First-principles data

compound & space group & case & theory & remark & result & observed \\
\hline
TiMo3S4Te4 & P3m1 & +1% uniaxial strain along [11-20] & HSE06+D3(BJ) & - & density of states within about 0.4 eV of the Fermi level 0.183 states/eV per atom; energy relative to the unstrained cell 0.752 meV/atom; uniaxial stress, positive in tension 1.410 GPa & - \\
intermetallic Hf$_2$TiZr$_6$Ag$_3$ & Cmmm & +1.5% biaxial strain in the (001) plane & PBEsol & - & density of states within about 0.4 eV of the Fermi level 0.858 states/eV per atom; energy relative to the unstrained cell 3.104 meV/atom; mean in-plane stress, positive in tension 1.425 GPa & - \\
LiMgLaPd2 & F222 & - & HSE06 & - & density of states within about 0.4 eV of the Fermi level 0.393 states/eV per atom; highest zone-centre vibration of the computed cell 375.7 cm⁻¹; energy of mixing from Mg2LaPd2 and Li2LaPd2 in the I4/mmm structure -15.11 meV/atom & - \\
intermetallic NiFe & C2/m & - & HSE06 & doubtful: it relaxed to a cell whose proportions differ from the given one's by over 8% & density of states within about 0.4 eV of the Fermi level 0.295 states/eV per atom; spin polarisation near the Fermi level -27.96 %; largest spin moment on one atom 3.429 μB & NiFe (alloy, Fm-3m): ordered moment 2.6 μB (for Fe, neutron diffuse scattering) \\
YRhSi (yttrium rhodium silicide) & P4/nmm & - & SCAN+rVV10 & - & density of states within about 0.4 eV of the Fermi level 0.576 states/eV per atom & - \\
intermetallic TaCuAl & Imma & - & r2SCAN & - & density of states within about 0.4 eV of the Fermi level 0.536 states/eV per atom & - \\
Y$_3$ZrTi$_2$N$_6$ (yttrium zirconium titanium nitride) & C2/m & - & vdW-DF3-opt1 & - & density of states within about 0.4 eV of the Fermi level 0.315 states/eV per atom; energy of mixing from YTiN2 and YZrN2 in the R-3m structure 14.75 meV/atom & - \\
Pd2B & Pnnm & - & WC & - & density of states within about 0.4 eV of the Fermi level 0.275 states/eV per atom & - \\
La2NiPdMn2Ge4 & C222 & - & HSE06 & - & density of states within about 0.4 eV of the Fermi level 0.263 states/eV per atom; spin polarisation near the Fermi level 7.35 %; largest spin moment on one atom 4.222 μB & - \\
rock-salt tantalum carbide & - & - & TM & - & density of states within about 0.4 eV of the Fermi level 0.309 states/eV per atom & - \\
Y3Ag2AuCu3In3 & Imm2 & - & SOGGA & - & density of states within about 0.4 eV of the Fermi level 0.368 states/eV per atom; energy of mixing from YAgCuIn and YAuCuIn in the F-43m structure -0.247 meV/atom & - \\
intermetallic CrAl$_5$ & P6$_3$22 & - & r2SCAN & - & density of states within about 0.4 eV of the Fermi level 0.275 states/eV per atom; shear modulus (Hill average) 98.14 GPa; Young's modulus (Hill average) 233.8 GPa; elastic constant C11 241.2 GPa; elastic constant C12 71.03 GPa; elastic constant C13 56.54 GPa & - \\
GeTe$_4$Ti & P2$_1$2$_1$2 & - & PBEsol & - & density of states within about 0.4 eV of the Fermi level 0.556 states/eV per atom; highest zone-centre vibration of the computed cell 255.1 cm⁻¹ & - \\
intermetallic LiInMn$_2$Sn$_2$ & Imma & - & rev-vdW-DF2 & - & density of states within about 0.4 eV of the Fermi level 0.674 states/eV per atom; largest spin moment on one atom 3.343 μB & - \\
ordered Zr$_{0.5}$Ti$_{0.5}$Ni$_2$Si$_2$ & Cmmm & - & LDA & - & density of states within about 0.4 eV of the Fermi level 0.644 states/eV per atom; highest zone-centre vibration of the computed cell 538.5 cm⁻¹; energy of mixing from ZrNi2Si2 and TiNi2Si2 in the I4/mmm structure 9.803 meV/atom & - \\
S$_3$ScSe$_3$Y$_5$ & Cm & - & LDA & - & density of states within about 0.4 eV of the Fermi level 0.287 states/eV per atom & - \\